{"compound": "YHg intermetallic", "space_group": "Pm3̄m, no. 221", "system": "+2% biaxial strain in the (001) plane, other dimensions held", "method": "rSCAN", "electronic DOS in a window of about ±0.2 eV centered on the Fermi energy [states/eV per atom]": 0.800, "⟨v_F⟩ [10⁵ m/s]": 4.639, "energy difference ΔE with respect to the unstrained lattice [meV/atom]": 9.432, "mean in-plane normal stress in the tension-positive convention [GPa]": 2.872}
{"compound": "gamma-TiAl", "method": "r2SCAN meta-GGA", "remark": "without LO-TO splitting", "highest Γ-point phonon frequency [cm⁻¹]": 316}
{"compound": "rhenium boride Re₃B", "space_group": "Cmcm, no. 63", "system": "-2.25% biaxial strain in the (001) plane", "observed": "unstrained Re3B (Cmcm): volume = 12.21 Å³/atom (diffraction)", "method": "r2SCAN meta-GGA", "volume per atom [Å3/atom]": 12}
{"compound": "ordered Hf₀.₅Zr₀.₅N", "space_group": "P6̄m2, no. 187", "system": "-3.6% biaxial strain in the (0001) plane", "method": "rSCAN", "computed band gap [eV]": 0.0}
{"compound": "BaPbHf2O6", "space_group": "P4/mmm", "system": "-2% biaxial strain in the (001) plane", "method": "PBE0@PBE", "computed minimum direct energy gap [eV]": 5.554}
{"compound": "ordered Sn₀.₁Si₀.₄Ge₀.₅", "space_group": "I4̄m2, no. 119", "system": "+2% uniaxial strain along [001]", "method": "GFN1-xTB (tight binding)", "volume per atom [Å3/atom]": 24}
{"compound": "CuPt-ordered GaAs₀.₅Sb₀.₅", "method": "PET-OMAD-S (machine-learned potential)", "volume per atom [Å3/atom]": 26}
{"compound": "8H-SiC", "system": "-1.5% biaxial strain in the (0001) plane", "observed": "unstrained SiC (4H, P63mc): hole mass = 1 m_e (density-of-states)", "method": "PBE+D3(BJ)", "reciprocal of the direction-averaged inverse hole effective mass [m₀]": 0.745}